Computed values

1. Hg₂AsBr (space group P3m1): DFT-PBE formation energy -0.06 eV per atom
2. chromium tetraboride (space group Immm): DFT-PBEsol formation energy -0.35 eV per atom
3. HfNb₃N₄ (space group P6̄m2): DFT-PBEsol formation energy -1.50 eV per atom
4. silver chromium disulfide (space group C2/m): DFT-PBE (remark: doubtful: it includes the strain energy of another functional's geometry) formation energy -0.58 eV per atom
5. CSi₂O₆ (space group C222): DFT (LDA) formation energy -2.35 eV per atom
6. CaCdSi₂O₆ (space group C2/c): DFT-r2SCAN formation energy -2.80 eV per atom
7. CuTaO₃ (space group R3̄c): vdW-DF-C09 formation energy -2.23 eV per atom
8. Bi4P (space group I4/mmm): MACE-MPA-0 (machine-learned potential) formation energy 0.22 eV per atom
9. PdCu₅Sn₂ (space group Pm): LAK (remark: doubtful: it includes the strain energy of another functional's geometry) formation energy -0.01 eV per atom
10. Sr₂ZrSnO₆ (space group Fm3̄m): DFT-PBEsol formation energy -2.84 eV per atom
11. Al₂InGaO₆ (space group P3̄m1): WC (remark: doubtful: it includes the strain energy of another functional's geometry) formation energy -2.38 eV per atom
12. silver sulfide bromide (space group R3): MS2 (remark: doubtful: it includes the strain energy of another functional's geometry) formation energy -0.09 eV per atom
13. lithium aluminum oxide (space group R3̄m): SevenNet-0 (machine-learned potential) formation energy -2.55 eV per atom; vs expt.: LiAlO2 (P41212): formation enthalpy -3.08 eV/atom (298 K, Kubaschewski's thermochemical tables)
14. TiNbCN (space group R3m): PW91 (remark: doubtful: it includes the strain energy of another functional's geometry) formation energy -1.08 eV per atom
15. Ag₃Cu₄Al₃ (space group P3m1): DFT-PBEsol formation energy -0.02 eV per atom
16. GeZrO₄ (space group P2₁/c): LAK (remark: doubtful: it includes the strain energy of another functional's geometry) formation energy -2.76 eV per atom
17. GeZnO2 (space group Pmma): r²SCAN+rVV10 (remark: doubtful: it includes the strain energy of another functional's geometry) formation energy -1.09 eV per atom
18. Co4HfNbSi4 (space group Cmmm): DFT-PBE formation energy -0.66 eV per atom
19. SnHg₃Se₃Te (space group P4mm): DFT (LDA) formation energy -0.18 eV per atom
20. ZrNb3Si2C6 (space group P3m1): DFT-PBEsol (remark: doubtful: it includes the strain energy of another functional's geometry) formation energy 0.02 eV per atom
21. La₂AlAs₃ (space group P6̄m2): DFT-PBE formation energy -0.87 eV per atom
22. MoSSe (space group P6̄m2), P6̄m2 configuration, 5% heteroatomic pairs: PET-OMAD-S+D3(BJ) (machine-learned potential) formation energy -0.88 eV per atom
23. PbHgSe2 (space group R-3m): DFT-r2SCAN formation energy -0.37 eV per atom
24. Li2Cu2TiS4 (space group I-42m): DFT-PBEsol (remark: doubtful: it includes the strain energy of another functional's geometry) formation energy -0.92 eV per atom